DFT results

According to DFT (r2SCAN), Ta5Mo (Cmmm) has a volume per atom of 17.6 Å^3/atom.
According to MACE-MPA-0 (machine-learned potential), SnCdS2 (R-3m) has a volume per atom of 22.9 Å^3/atom.
According to PET-MAD-S 1.6 (machine-learned potential), In₂AlNb₆C₃ (Cm) has a volume per atom of 15.3 Å^3/atom.
According to PBE0, Ga₂In₂As₃Sb (Amm2) has a volume per atom of 27.0 Å^3/atom.
At the DFT (PBEsol) level, Bi₂ZnCaBa (Cmc2₁) shows a volume per atom of 32.0 Å^3/atom.
According to hybrid DFT (HSE06), Cu₂CoSrO₄ (P4/mmm) has a volume per atom of 13.5 Å^3/atom.
At the PET-MAD-S 1.6 (machine-learned potential) level, AgLaN (P4/nmm) shows a volume per atom of 18.4 Å^3/atom.
At the DFT (r2SCAN) level, ZnAu₂Sb (R3m) shows a volume per atom of 20.7 Å^3/atom.
At the DFT (r2SCAN) level, Nb₆CN₅ (P3̄m1) shows a volume per atom of 10.8 Å^3/atom.
At the EAM (force field) level, Zr4AgCu (P4/mmm) (remark: doubtful: it relaxed to a cell whose proportions differ from the given one's by over 8%) shows a volume per atom of 19.9 Å^3/atom.
According to HSE12+SOC, Nb₄C₂SnS (P6̄m2) has a volume per atom of 14.6 Å^3/atom.
In the lab, ZnBa2O3 (C2/c) shows a volume of 17.36 Å³/atom (diffraction). At the hybrid DFT (HSE06) level, ZnBa₂O₃ (Pnma) shows a volume per atom of 17.2 Å^3/atom.
At the DFT (r2SCAN) level, HgCdMg₂S₂Se₂ (Pmm2) shows a volume per atom of 25.8 Å^3/atom.
At the DFT (PBEsol) level, Ga₂B₂NAs₃ (Cm) shows a volume per atom of 15.0 Å^3/atom.
According to DFT (r2SCAN), Be₃HgS₃Se (R3m) (-2% uniaxial strain along [11-20]) has a volume per atom of 17.4 Å^3/atom.
According to DFT (PBEsol), Ag₂Sb (Fm3̄m) has a volume per atom of 22.4 Å^3/atom.
Experiment gives unstrained AlCuO2 (P63/mmc) a volume of 9.99 Å³/atom (diffraction). At the rigid-ion Morse (force field) level, 2H-AlCuO₂ (P6₃/mmc) (-3% uniaxial strain along [1-100]) shows a volume per atom of 9.7 Å^3/atom.
In the lab, unstrained KN3 (I4/mcm) shows a volume of 16.62 Å³/atom (diffraction). According to DFT (PBEsol), tetragonal KN₃ (-3% uniaxial strain along [100]) has a volume per atom of 16.0 Å^3/atom.
Experimentally, HgBaO2 (P6322) has a volume of 20.59 Å³/atom (diffraction). According to LAK, HgBaO₂ (P6₃/mmc) has a volume per atom of 24.5 Å^3/atom.
According to PET-MAD-S 1.6 (machine-learned potential), In₆N₃PAs₂ (P31m) (at 8 GPa) has a volume per atom of 19.4 Å^3/atom.
At the r2SCAN+D4 level, Ga2SeS (P3m1) shows a volume per atom of 23.1 Å^3/atom.
According to hybrid DFT (HSE06), WFr₂OCl₅ (I4mm) (+3% biaxial strain in the (001) plane) has a volume per atom of 34.0 Å^3/atom.
At the PET-OMat-S (machine-learned potential) level, Sn₂Si₈GeC (Cm) shows a volume per atom of 21.0 Å^3/atom.
According to vdW-DF-cx, PtTaSe₃Te (Cm) has a volume per atom of 23.2 Å^3/atom.
According to HSE12s, Ga₄InSb₅ (R3m) (at 4.5 GPa) has a volume per atom of 28.0 Å^3/atom.
According to DFT (PBEsol), CaPdAg4 (F-43m) has a volume per atom of 18.6 Å^3/atom.
At the DFT (r2SCAN) level, CsNaH2I4 (I422) shows a volume per atom of 37.6 Å^3/atom.
According to SG4, TiScN₂ (R3̄m) has a volume per atom of 10.1 Å^3/atom.
At the DFT (PBEsol) level, RbCdPO4 (I-4) shows a volume per atom of 18.8 Å^3/atom.
Experimentally, Mo2N (I41/amd) has a volume of 11.76 Å³/atom (diffraction). According to PET-OMat-S (machine-learned potential), Mo₂N (P3̄1m) has a volume per atom of 12.3 Å^3/atom.
According to DFT (PBEsol), CuAu₂Pd₅ (I4/mmm) has a volume per atom of 14.8 Å^3/atom.
According to MS1, HfBaS₃ (R3̄c) has a volume per atom of 24.7 Å^3/atom.